Calculated properties

## PbSiS3 (space group Cmce)
r²SCAN results
density: 4.17 g/cm^3
energy relative to the most stable decomposition products: 13 meV per atom
crystal binding energy relative to isolated atoms: 4.01 eV/atom

## CaAl3GeS5 (space group P-3m1)
HSE results
computed band gap: 1.03 eV

## Rb2K2V4O11 (space group C2)
r2SCAN+U results
remark: the magnetic order is undecided
maximum local magnetic moment: 0.71 μ_B
spontaneous magnetization: 0.07 T
ferromagnetic stabilization energy relative to the lowest competing magnetic order: 0.0 meV per magnetic atom

## rutile iron(II) fluoride
r2SCAN+U+rVV10 results
computed band gap: 2.88 eV

## AgPO3 (space group I-4m2)
GGA-PBE results
heat of formation: -1.50 eV/atom

## Cr2BeB2 (space group Immm)
r²SCAN results
bulk modulus B: 235 GPa

## AlZr4RuI4 (space group P-3m1)
rev-vdW-DF2 results
heat of formation: -0.61 eV/atom

## Mg2NiTaO6 (space group R3)
r2SCAN+U results
remark: the magnetic order is undecided
maximum local magnetic moment: 1.71 μ_B
spontaneous magnetization: 0.11 T
ferromagnetic stabilization energy relative to the lowest competing magnetic order: 0.0 meV per magnetic atom

## cesium hexafluoronickelate(IV) (space group Fm-3m)
GGA-PBE results
computed lowest direct bandgap: 1.85 eV

## CsTlSn2Se6 (space group P1)
HSE06 with spin-orbit coupling results
HSE06+SOC band gap: 1.97 eV
VB-edge spin splitting Δv from HSE06: 15 meV
αR (VBM, HSE06): 0.27 eV Å
proportion of spin along one axis at the top of the valence band (HSE06 functional): 83 %
HSE06-calculated overall uniaxial share of spin polarisation at the valence band edge: 74 %
HSE06 spin-splitting energy ΔE at the CBM: 0.000 meV

## NaAuF4 (space group P42/m)
DD-r2SCANH with spin-orbit coupling results
excess of the smallest direct bandgap over the fundamental bandgap at the DD-r2SCANH level: 0.03 eV

## PaNiSi (space group P-3m1)
r²SCAN results
bulk modulus B: 156 GPa

## MgNiSi (space group Pnma)
r²SCAN results
magnetic moment: 0.00 μB/atom

## Na2S2O7 (space group P1)
GGA-PBEsol results
V/N: 16.1 Å^3/atom
observed: Na2S2O7 (P-1): volume 12.47 Å³/atom (diffraction)

## iron tetrafluoride (space group P1)
r2SCAN+U results
V/N: 12.5 Å^3/atom

## Li2NiFe2O5 (space group C2/m)
r2SCAN+U results
density: 4.82 g/cm^3
energy relative to the most stable decomposition products: 17 meV per atom

## boron trioxide (space group Fdd2)
r²SCAN results
density: 2.15 g/cm^3
energy relative to the most stable decomposition products: 36 meV per atom
crystal binding energy relative to isolated atoms: 6.69 eV/atom
observed: B2O3 (amorphous): density 1.85 g/cm³ (glass); B2O3 (phase not stated): cohesive energy 6.5206 eV per atom (298.15 K, enthalpy of atomisation at 298 K)

## VZn (space group Pm-3m)
GGA-PBE results
V/N: 14.1 Å^3/atom

## LuSc2Pt4In (space group R-3m)
r²SCAN results
computed band gap: 0.00 eV

## MnAs2O7 (space group R-3)
r2SCAN+U results
remark: the magnetic order is undecided
maximum local magnetic moment: 2.60 μ_B
spontaneous magnetization: 0.26 T
ferromagnetic stabilization energy relative to the lowest competing magnetic order: 0.0 meV per magnetic atom

## Cs2NaIrF6 (space group Fm-3m)
HSE results
computed band gap: 4.51 eV

## Cs2CuO2 (space group I4/mmm)
r²SCAN results
maximum local magnetic moment: 0.40 μ_B
spontaneous magnetization: 0.00 T

## Ni3Sn2 (space group Pnma)
GGA-PBE results
heat of formation: -0.25 eV/atom
observed: Ni3Sn2 (phase not stated): formation enthalpy -155 kJ/mol, or -0.321 eV/atom (293 K)

## Ni3Ga3Ge4 (space group Im-3m), no spin
r²SCAN results
heat of formation: -0.13 eV/atom